Pt1 Te1 in P6<sub>3</sub>/mmc, at the lattice parameters of ZrTe
functional: r2SCAN
remark: doubtful
electronic density of states near the Fermi level (within about 0.2 eV): 0.750 states/eV per atom
⟨v<sub>F</sub>⟩: 5.167 10⁵ m/s
isotropically averaged Drude plasma energy: 6.215 eV
unscreened plasma frequency along c: 7.402 eV

L21 NbRu<sub>2</sub>Al, at p = 3 GPa
functional: r2SCAN
electronic density of states near the Fermi level (within about 0.2 eV): 0.045 states/eV per atom

LiCu2Ge in Fm-3m
functional: r2SCAN
electronic density of states near the Fermi level (within about 0.2 eV): 0.222 states/eV per atom
⟨v<sub>F</sub>⟩: 11.13 10⁵ m/s

body-centered cubic Li, +0.8% (001) biaxial strain
functional: LDA
electronic density of states near the Fermi level (within about 0.2 eV): 0.475 states/eV per atom
⟨v<sub>F</sub>⟩: 8.234 10⁵ m/s
isotropically averaged Drude plasma energy: 6.854 eV
intraband plasma energy for polarisation parallel to the basal plane: 6.847 eV
unscreened plasma frequency along c: 6.866 eV
product of resistivity and electron mean free path, averaged over directions: 8.952 10⁻¹⁶ Ω m²
experiment: unstrained Li (Im-3m): plasma energy 6.4 eV (Drude fit to optical data), plasma energy 6.4 eV (by fitting optical data)

Ca1 Co2 Ge2 in I4/mmm
functional: LDA
electronic density of states near the Fermi level (within about 0.2 eV): 0.443 states/eV per atom

CsCl-type TaMo, at the lattice parameters of WMo
functional: PBEsol
electronic density of states near the Fermi level (within about 0.2 eV): 0.521 states/eV per atom
⟨v<sub>F</sub>⟩: 8.970 10⁵ m/s
G<sub>VRH</sub>: 109.3 GPa
aggregate Young's modulus Y (VRH): 292.7 GPa
C11: 491.2 GPa
C12: 209.2 GPa

C54 TiSi<sub>2</sub> in Fddd, +1.5% [010] uniaxial strain
functional: WC
electronic density of states near the Fermi level (within about 0.2 eV): 0.367 states/eV per atom

In1 Lu1 Pd2 in Fm-3m, at the lattice parameters of ScPd<sub>2</sub>In
functional: LDA
electronic density of states near the Fermi level (within about 0.2 eV): 0.444 states/eV per atom
⟨v<sub>F</sub>⟩: 7.398 10⁵ m/s

Co2 Hf1 Si2 in I4/mmm
functional: r2SCAN
electronic density of states near the Fermi level (within about 0.2 eV): 0.428 states/eV per atom

C2 Hf1 Ta1 in P-3m1, at the lattice parameters of TaNbC<sub>2</sub>
functional: r2SCAN
electronic density of states near the Fermi level (within about 0.2 eV): 0.255 states/eV per atom
⟨v<sub>F</sub>⟩: 6.630 10⁵ m/s

fcc Ir in Fm-3m, at 4 GPa
functional: PBEsol
electronic density of states near the Fermi level (within about 0.2 eV): 0.903 states/eV per atom
⟨v<sub>F</sub>⟩: 7.954 10⁵ m/s
G<sub>VRH</sub>: 252.4 GPa
aggregate Young's modulus Y (VRH): 628.2 GPa
C11: 676.3 GPa
C12: 276.4 GPa
experiment: Ir (Fm-3m) at ambient pressure: Young's modulus 517 GPa, C12 242 GPa (single crystal, 300 K); Ir (fcc, Fm-3m) at ambient pressure: shear modulus 210 GPa (293 K), C11 600 GPa (298 K, adiabatic)

Ba1 Zn1 in Pm-3m, at the lattice parameters of BaHg
functional: PBEsol
electronic density of states near the Fermi level (within about 0.2 eV): 0.774 states/eV per atom
⟨v<sub>F</sub>⟩: 6.036 10⁵ m/s

AuIn2 in Fm-3m, at 1 GPa
functional: PBE
electronic density of states near the Fermi level (within about 0.2 eV): 0.342 states/eV per atom
⟨v<sub>F</sub>⟩: 11.43 10⁵ m/s

C2 Ta1 Ti1 in P4/mmm
functional: PBEsol
electronic density of states near the Fermi level (within about 0.2 eV): 0.293 states/eV per atom
⟨v<sub>F</sub>⟩: 7.019 10⁵ m/s
G<sub>VRH</sub>: 229.7 GPa
aggregate Young's modulus Y (VRH): 552.1 GPa
C11: 603.8 GPa
C12: 204.4 GPa

ZrTiW2N4 in I-4m2, on the lattice of ZrTiNb2N4
functional: revPBE
electronic density of states near the Fermi level (within about 0.2 eV): 0.567 states/eV per atom

Mo1 V2 in Fd-3m, at the lattice parameters of TaV<sub>2</sub>
functional: PBE
electronic density of states near the Fermi level (within about 0.2 eV): 0.653 states/eV per atom

Ag1 Co1 Cu1 Mo1 in F-43m
functional: PBE
electronic density of states near the Fermi level (within about 0.2 eV): 1.038 states/eV per atom
⟨v<sub>F</sub>⟩: 1.933 10⁵ m/s
spin polarization around the Fermi energy: -60.19 %
largest single-site spin moment (m<sub>max</sub>): 0.800 μB

Hf1 N3 Nb2 in I4/mmm, at the lattice parameters of HfZr<sub>2</sub>N<sub>3</sub>
functional: optB88-vdW
remark: doubtful
electronic density of states near the Fermi level (within about 0.2 eV): 0.405 states/eV per atom

rock-salt ScP
functional: PBE
electronic density of states near the Fermi level (within about 0.2 eV): 0.124 states/eV per atom
G<sub>VRH</sub>: 64.87 GPa
aggregate Young's modulus Y (VRH): 159.6 GPa
C11: 220.7 GPa
C12: 37.64 GPa
C44: 51.38 GPa

CdI2-type PdTe<sub>2</sub>, +1.6% (0001) biaxial strain
functional: r2SCAN
electronic density of states near the Fermi level (within about 0.2 eV): 0.454 states/eV per atom
⟨v<sub>F</sub>⟩: 6.690 10⁵ m/s
isotropically averaged Drude plasma energy: 5.265 eV
intraband plasma energy for polarisation parallel to the basal plane: 5.451 eV
unscreened plasma frequency along c: 4.873 eV
product of resistivity and electron mean free path, averaged over directions: 14.47 10⁻¹⁶ Ω m²
experiment: unstrained PdTe2 (P-3m1): plasma energy 4.5 eV (in the basal plane, 10 K, infrared reflectivity)

Al2 Ru3 Ti1 in P-3m1
functional: PBEsol
electronic density of states near the Fermi level (within about 0.2 eV): 0.597 states/eV per atom
G<sub>VRH</sub>: 112.4 GPa
aggregate Young's modulus Y (VRH): 289.1 GPa
C11: 379.9 GPa
C12: 149.6 GPa
C13: 145.8 GPa

Ca1 Ga1 O1 in P4/nmm
functional: PBEsol
remark: doubtful
electronic density of states near the Fermi level (within about 0.2 eV): 0.169 states/eV per atom

Al1 Ru1 in P-6m2
functional: PBE+SOC
electronic density of states near the Fermi level (within about 0.2 eV): 0.550 states/eV per atom
⟨v<sub>F</sub>⟩: 5.981 10⁵ m/s

Ag1 Ir1 Mo1 W1 in Pmm2
functional: LDA
electronic density of states near the Fermi level (within about 0.2 eV): 0.684 states/eV per atom
⟨v<sub>F</sub>⟩: 3.949 10⁵ m/s